diiron silicide (Fe2Si) (P-3m1, No. 164), Al_Fe center (next to 3 Fe and 5 Si), 1 out of 24 by PET-OMat-S (machine-learned potential) -> substitution energy E_sub 0.92 eV
GeBi2Te4 (R-3m, No. 166), Mg_Bi center, 1 out of 8 by PET-OMAD-S (machine-learned potential) (remark: doubtful: it includes the strain energy of another functional's geometry) -> substitution energy E_sub -0.97 eV
Sr3MgPd3 (Cmcm) by HSE -> computed band gap 0.00 eV
cobalt (Co) (P6/mmm, No. 191), (0001) surface plane, d_slab = 3.2 Å by GGA-PBEsol -> WF 4.16 eV; vs lab value: Co (hcp, P63/mmc): work function = 5.1 eV ((0001) face, 300 K, photoemission)
NbW3S2Se6 (Imm2), neutral W vacancy (next to 6 Se), 24-atom cell by r²SCAN -> density of states N(E) averaged over approximately E_F ± 0.4 eV 0.418 states/eV per atom
MgVO3 (010) surface (Cmcm, No. 63), d_slab = 15.2 Å by r²SCAN -> conduction band minimum below the vacuum level 3.75 eV
Hf2B3 (Cmcm), (100) surface, 5.2 Å film by HSE -> computed band gap 0.00 eV
Mg2CdZnO4 (P3m1), (11-20) surface, 6.7 Å film by HSE -> mean NN distance 1.936 angstrom, height difference between the highest and lowest nuclei in the film 5.494 angstrom, shortest interatomic distance 1.863 angstrom
SrAg2GaSi (100) surface (I4mm, No. 107), d_slab = 6.7 Å by vdW-DF2 -> density of states N(E) averaged over approximately E_F ± 0.2 eV 0.529 states/eV per atom
La3ZnAl3Si2 (10-10) surface (P-62m, No. 189), d_slab = 6.2 Å by GGA-PBEsol -> density of states N(E) averaged over approximately E_F ± 0.2 eV 0.438 states/eV per atom
Hf2WTiC4 (R3m), (11-20) surface, 4.7 Å film by r²SCAN+SOC -> computed band gap 0.00 eV
hexagonal terbium(III) oxide (0001) surface, d_slab = 17.3 Å by GGA-PBEsol -> computed band gap 0.00 eV; vs lab value: bulk Tb2O3 (Ia-3): band gap = 3.8 eV
AgCd3PS6 (Cc), neutral Ag-on-P antisite, 44-atom cell, from the pure elements by GGA-PBEsol -> E_f 3.12 eV
ordered Mg0.5Hg0.5O (R-3m, No. 166), Bi_Hg center, 1 out of 13 by BEEF-vdW -> net μ_spin per cell 0.999 μB, maximum atom-resolved spin moment 0.252 μB
LuVO4 (C2/c) by r²SCAN0 -> computed maximum gap around the Fermi energy 5.394 eV, computed occupied-unoccupied gap 5.394 eV; vs lab value: LuVO4 (I41/amd): band gap = 3.87 eV (luminescence excitation spectra)
MgZn2Te3 (I-4m2, No. 119), neutral V_Te center (next to 4 Zn), pure-element reservoirs, 30-atom supercell by HSE (remark: doubtful: it includes the strain energy of another functional's geometry) -> E_f 3.34 eV
SnHgS2 (P-1) by SevenNet-0 (machine-learned potential) (remark: doubtful) -> cell volume per atom 25.7 Å^3/atom
TaSn3Se8 (P-3m1, No. 164), neutral Se_Sn center (site 2 of 2), pure-element reservoirs, 36-atom supercell by HSE06+D3(BJ) (remark: doubtful: it includes the strain energy of another functional's geometry) -> E_f 2.14 eV
Sc2NiIn2Sn4 (100) surface (Cmmm, No. 65), d_slab = 4.2 Å by HSE -> WF 4.26 eV
Sn2PtS6 (C2/m), sheet, 2 layers by HSE06+D3 -> cleavage energy E_cl 0.25 J/m2
ZnPSeS2, neutral Se_P center in a sheet, pure-element reservoirs, 30-atom supercell by GGA-PBEsol (remark: doubtful: the cell, or its vacuum, may be too small for this result) -> E_f 1.88 eV
Ba2TiSe4 (100) surface (I4/mmm, No. 139), d_slab = 12.3 Å by GGA-PBEsol (remark: doubtful: the cell's symmetry or starting geometry may have kept it from a lower structure) -> conduction band minimum below the vacuum level 4.30 eV
TaW4MoN6 (P3m1) by r²SCAN+SOC -> density of states N(E) averaged over approximately E_F ± 0.4 eV 0.639 states/eV per atom
MgRhZn (I4mm, No. 107), Cd_Mg center, 1 out of 9 by GGA-PBEsol -> substitution energy E_sub 0.39 eV